Q: What does r2SCAN meta-GGA give for AuAg9InSn [P4mm] (-2% uniaxial strain along [001])?
A: The volume per atom is 18.1 Å³/atom.

Task: estimate the WC result for Ge3O8Si [C2/m] (-1% uniaxial strain along [001]).
Answer: calculated band-gap energy 2.34 eV

Q: What does rev-vdW-DF2 give for MoReSe4 [P-6m2] (at 3 GPa)?
A: The ΔV/V is -5.708 %.

Experimentally, unstrained CoSbTi (MgAgAs type (half-Heusler), F-43m) has a = 5.872 Å.
Q: What does GGA-PBEsol give for half-Heusler CoSbTi (-1% biaxial strain in the (111) plane)?
A: The lattice parameter a is 5.796 angstrom, the crystallographic density Dx is 7.799 g/cm3, the average nearest-neighbor distance ⟨dNN⟩ is 2.499 angstrom, the min. Ti–1NN distance is 2.496 angstrom, the first-shell Ti bond distance (max.) is 2.550 angstrom and the strain perpendicular to the (111) plane is 0.876 %.

Q: What does DFT-LDA give for TiCo2Bi [Fm-3m]?
A: The formation enthalpy is -0.04 eV per atom.

Q: What does r2SCAN meta-GGA give for Sb4SeTe5 [P1] (remark: doubtful: it includes the strain energy of another functional's geometry)?
A: The formation enthalpy is -0.14 eV per atom.

Q: What does PET-OMAD-S (machine-learned potential) give for B3NPAs [P3m1]?
A: The single-crystal elastic constant C44 is 127.6 GPa.

In the lab, Ni2P (P-62m) shows a volume of 11.17 Å³/atom (diffraction).
Q: What does PET-OMat-S (machine-learned potential) give for Ni2P [Pnma]?
A: The volume per atom is 11.2 Å³/atom.

When As (R-3m) is measured, the Debye temperature is 282 K (compiled low-temperature limit).
Task: estimate the GGA-PBE result for simple cubic As.
Answer: Poisson's ratio νH in the Hill approximation 0.288, aggregate compressional wave velocity VP 4.623 km s⁻¹, S-wave velocity of the polycrystalline material 2.522 km s⁻¹ and elastic-constant Debye temperature TD 306.1 K

Q: What does PET-MAD-S 1.6 (machine-learned potential) give for Al3N4Sc [Pm]?
A: The formation enthalpy is -1.66 eV per atom.

Measurements on InS (Pnnm) find a formation enthalpy of -138.1 kJ/mol (298.15 K).
Task: estimate the r2SCAN+D3(BJ) result for InS [P-6m2].
Answer: formation enthalpy -0.76 eV per atom

Q: What does rSCAN give for MoFePt2 [Pmmm] (remark: doubtful: it includes the strain energy of another functional's geometry)?
A: The formation enthalpy is -0.27 eV per atom.

Task: estimate the PW91 result for PbTe [Pm-3m] (on the lattice of InTe).
Answer: average DOS within approximately ±0.2 eV of the Fermi level 0.618 states/eV per atom and Fermi velocity averaged over the Fermi surface 6.868 10⁵ m/s

When unstrained Ga2O3 (β, C2/m) is measured, the band gap is 4.6 eV.
Task: estimate the GGA-PBEsol result for β-Ga2O3 [C2/m] (+3.38% shear strain between [001] and [010]).
Answer: calculated band-gap energy 2.20 eV

Measurements on BN (F-43m) find a volume of 5.91 Å³/atom (diffraction).
Q: What does PET-MAD-S 1.6 (machine-learned potential) give for c-BN?
A: The volume per atom is 5.9 Å³/atom.

Task: estimate the PET-OMat-S (machine-learned potential) result for Al2N5Sc3 [R-3m] (-4.5% biaxial strain in the (0001) plane).
Answer: strain energy 74.11 meV per atom and mean in-plane normal stress in the tension-positive convention -27.54 GPa